Calculated properties

## TiP2O7 (Pa-3)
r²SCAN with the gap of HSE06, with independent particles results
film's extinction coefficient k at 193 nm: 0.52
film's refractive index n at 193 nm: 1.43

## L12 Ni<sub>3</sub>Cu(221)
r²SCAN results
work function: 4.66 eV

## Li<sub>4</sub>MoO<sub>5</sub> (P-1)
r²SCAN+U, Reuss's bound at 300 K results
Reuss bulk modulus at 300 K by r2SCAN+U: 62.9 GPa

## HfSiO4 (P6422)
PBE0 results
electronic permittivity: 2.36
lowest optical vibration at Γ: 19 cm⁻¹
highest vibration at Γ, with the longitudinal shift: 1126 cm⁻¹
experiment: HfSiO4 (phase not stated): electronic permittivity = 3.8

## LiCuF<sub>4</sub>(110) (I4/mcm)
r²SCAN results
surface energy: 0.33 J/m²

## ordered TlSe<sub>0.5</sub>S<sub>0.5</sub> (Fmmm)
r²SCAN+rVV10 results
shear modulus: 15 GPa
Young's modulus: 39 GPa

## Mg<sub>4</sub>NiSb (Cmce)
r²SCAN results
volume: 20.8 Å³ per atom

## WSeS(10-13) (P-6m2)
r²SCAN+rVV10 results
remark: may be polar
surface energy: 1.28 J/m²

## NiRhBe<sub>6</sub> (Fm-3m)
r²SCAN results
bulk modulus: 165 GPa

## MgSnN<sub>2</sub> (P4/m)
HSE results
formation energy: -0.20 eV per atom

## ScSbTe<sub>3</sub> (C2/c), temperature: 600, bands: hse06, carriers: holes, doping: 19
strained cells' levels (r²SCAN, without spin-orbit coupling) results
holes' deformation potential: 1.6 eV

## KZnP (P63/mmc)
r²SCAN+rVV10 results
volume: 23.7 Å³ per atom
experiment: volume = 24.48 Å³/atom (diffraction)

## BaCd17Pb (R3m)
linear response in r²SCAN results
electron-phonon coupling λ: 0.83

## Tl<sub>2</sub>TiW<sub>2</sub>Se<sub>6</sub> (P-62m)
r²SCAN+rVV10 results
density: 8.50 g/cm³
energy above competing phases: 72 meV/atom
cohesive energy: 4.54 eV/atom

## Ba<sub>2</sub>TaO<sub>4</sub> (P4/mmm)
r²SCAN, for the best-conducting or the mean polarisation results
energy of the lowest plasmon for the best-conducting or the mean polarisation: 1.98 eV

## Nd<sub>2</sub>Zr<sub>3</sub>O<sub>9</sub> (P-1)
HSEsol results
remark: without LO-TO splitting
highest zone-center phonon: 799 cm⁻¹